Simulation summary

1. orthorhombic NbLaBaO5 (P2_12_12_1, No. 19): r2SCAN meta-GGA calculated density 6.32 g/cc, formation energy ΔEcp relative to the most competing phases 40 meV/atom, cohesive energy (E_coh) 6.66 eV per atom
2. chalcopyrite NaPN2 (I-42d, No. 122): r2SCAN meta-GGA atomic volume 10.7 Å³/atom [measured: volume = 10.78 Å³/atom (diffraction)]
3. monoclinic Al8W3(113) slab (C2/m, No. 12): r2SCAN meta-GGA γ_surf 1.74 J/m2
4. monoclinic Mn11Nb2ZrHf5 (Pm, No. 6): r2SCAN meta-GGA bulk modulus B0 97 GPa
5. triclinic V2Zn2O7 (P-1, No. 2): r2SCAN meta-GGA E_form -2.23 eV per atom
6. monoclinic Tl4O4C (Cm, No. 8): r2SCAN meta-GGA calculated band-gap energy 1.89 eV
7. monoclinic Mn4MoC2(310) slab (C2/c, No. 15): r2SCAN meta-GGA work function 4.01 eV
8. trigonal W2TaN5 (P31m, No. 157): r2SCAN meta-GGA E_form -0.70 eV per atom
9. DyPtAu (Cmcm): r2SCAN meta-GGA (remark: 4f moments left out) net magnetization 0.00 μB per atom
10. tetragonal Al5MnNb2 (P4/nmm, No. 129): r2SCAN meta-GGA atomic volume 15.8 Å³/atom
11. hexagonal Mn3VNb2 (P6_3/mmc, No. 194): r2SCAN meta-GGA net magnetization 0.00 μB per atom
12. tetragonal GaMn2ScGe(103) slab (I4mm, No. 107): r2SCAN meta-GGA γ_surf 1.11 J/m2
13. orthorhombic RhYLa2O6 (Pmc2_1, No. 26): r2SCAN meta-GGA atomic volume 13.9 Å³/atom
14. monoclinic RuFe3Ba2Ge4(110) slab (C2, No. 5): r2SCAN meta-GGA γ_surf 0.78 J/m2
15. monoclinic U3N5 (P2_1/c, No. 14): r2SCAN meta-GGA E_form -1.66 eV per atom
16. rhombohedral Mn2Ca5SrAs2F10 (R-3m, No. 166): r2SCAN+U G-modulus 33 GPa, Young's modulus (Y) 86 GPa
17. Nd2Fe3CoSi4 (C222): r2SCAN meta-GGA (remark: 4f moments left out; the magnetic order is undecided) highest magnetic moment on any atom 2.41 Bohr magnetons, μ_0M_s 0.04 T, modulus of the electron spin polarization P(EF) 10 %, ferromagnetic stabilization energy relative to the lowest competing magnetic order -45 meV per magnetic atom
18. monoclinic CdMgSi (Pm, No. 6): r2SCAN meta-GGA calculated density 4.38 g/cc, formation energy ΔEcp relative to the most competing phases 76 meV/atom, cohesive energy (E_coh) 2.51 eV per atom, density of states at the Fermi energy 0.23 per eV per atom
19. tetragonal Sn2CoO6 (P4_2/mnm, No. 136): r2SCAN+U+rVV10 highest magnetic moment on any atom 0.94 Bohr magnetons, μ_0M_s 0.00 T, ferromagnetic stabilization energy relative to the lowest competing magnetic order -4 meV per magnetic atom
20. trigonal Zn2MnAlO10H6 (P31m, No. 157): r2SCAN meta-GGA calculated density 2.79 g/cc, cohesive energy (E_coh) 4.09 eV per atom
21. monoclinic Fe3Bi2O7 (P2_1, No. 4): r2SCAN+rVV10, by a search for non-collinear orders total magnetic moment allowing for noncollinear order 0.00 μB per formula unit
22. tetragonal Ba2Sb (I4/mmm, No. 139): the RPA on formation and cohesion (on r2SCAN's orbitals) RPA cohesive energy 3.09 eV per atom, formation energy E_f at the RPA level -0.98 eV per atom
23. orthorhombic PtRhMn2 (Pmmm, No. 47): r2SCAN meta-GGA net magnetization 0.00 μB per atom
24. orthorhombic Co17MnLa2Ge4Si4 (Fmmm, No. 69): r2SCAN meta-GGA (remark: the magnetic order is undecided) highest magnetic moment on any atom 2.99 Bohr magnetons, μ_0M_s 0.73 T, modulus of the electron spin polarization P(EF) 24 %, ferromagnetic stabilization energy relative to the lowest competing magnetic order 0.0 meV per magnetic atom
25. triclinic ErH6B (P-1, No. 2): r2SCAN+rVV10 calculated density 4.53 g/cc, formation energy ΔEcp relative to the most competing phases 52 meV/atom
26. monoclinic Ga3LuO6 (C2/c, No. 15): r2SCAN meta-GGA calculated density 7.15 g/cc, formation energy ΔEcp relative to the most competing phases 70 meV/atom, cohesive energy (E_coh) 5.47 eV per atom
27. tetragonal Au6FeNb (P4/mmm, No. 123): the learned potential PET-OMATPES, at its own relaxed structure and not DFT's MLIP-relaxed volume 17.19 Å³/atom, formation energy ΔEf with structures relaxed and evaluated by a machine-learned interatomic potential 0.000 eV per atom, formation energy with respect to competing phases, with relaxations and energies from the same ML interatomic potential 63 meV/atom
28. MoSi2 (Fddd): r2SCAN meta-GGA E_form -0.38 eV per atom [measured: MoSi2 (I4/mmm): formation enthalpy = -0.4736 eV/atom (298 K, combustion calorimetry)]
29. La2CuO4 (Cmce): r2SCAN linear response, Monte Carlo linear-response Néel temperature TN 239 K [measured: Néel temperature = 300 K (approximate value)]
30. Ba11Fe6O8(AsO3)2(AsO4)6 (R-3m): r2SCAN+U calculated density 4.79 g/cc, formation energy ΔEcp relative to the most competing phases 107 meV/atom
31. Zr3N4 (C2/m): r2SCAN meta-GGA atomic volume 13.6 Å³/atom [measured: Zr3N4 (I-43d): volume = 10.94 Å³/atom (diffraction)]
32. quaternary Heusler CoFeMnGe: r2SCAN meta-GGA calculated density 8.82 g/cc, formation energy ΔEcp relative to the most competing phases 129 meV/atom, cohesive energy (E_coh) 4.20 eV per atom, density of states at the Fermi energy 0.48 per eV per atom